Calculated properties

AlTa₃Si₅ (space group No. 5) by r²SCAN -> net spin moment 0.00 μ_B/atom
InBiTeO₆ (101̄1) surface (space group No. 149) by r2SCAN+rVV10 (remark: may be polar) -> surface energy σ 1.18 J m-2
Cd₁₀P₂O₄S₉F₄ (space group No. 82) by r2SCAN+rVV10 -> net spin moment 0.00 μ_B/atom
DyOF (1 1 1) surface (space group No. 216) by r²SCAN (remark: may be polar) -> surface energy σ 1.26 J m-2
Ge5Te2S8 (space group P-4) by r²SCAN -> calculated band gap 1.96 eV
V₂Mg₃O₈ (space group No. 64) by r2SCAN+rVV10 -> volume 10.9 Å³/atom
Na2Ca(O2)2 (space group I-42d) by r²SCAN -> ΔHf -1.62 eV atom⁻¹
VCu₃O₄ (space group No. 2) by r2SCAN+U -> largest site-resolved magnetic moment 0.84 μ_B, saturation magnetic polarisation Js 0.00 T, E(lowest non-FM order) − E(FM) -7 meV per magnetic atom
FeNiMg₆O₈ (space group No. 139) by r2SCAN+U -> net spin moment 0.12 μ_B/atom
π-GeS (space group No. 198) by HSE -> calculated lowest direct bandgap 1.99 eV, calculated electronic band gap Eg with SOC included 1.98 eV; vs experiment: GeS (Pnma): smallest direct gap 1.6 eV (single crystal, room-temperature absorption); GeS (orthorhombic, Pnma): band gap 1.8 eV
Tl₂BiO₄B (space group No. 2) by r²SCAN -> net spin moment 0.00 μ_B/atom
Ba3Sc2Cr2As2O5 (space group I4/mmm), neutral O vacancy, O-rich by r²SCAN -> defect formation enthalpy ΔHf 5.17 eV
Sr₂MnGe₃P₆O₂₄ (space group No. 2) by r2SCANh -> ΔHf -2.44 eV atom⁻¹
Zr₆Tl₃N₄ (space group No. 63), spin-unpolarized by r²SCAN -> ΔHf -1.21 eV atom⁻¹
CuTaHfGe₃Se (space group No. 129) by r²SCAN -> G 81 GPa, modulus of elasticity in tension 203 GPa
Ra₂GeO₄ (space group No. 12) by HSE -> calculated band gap 4.88 eV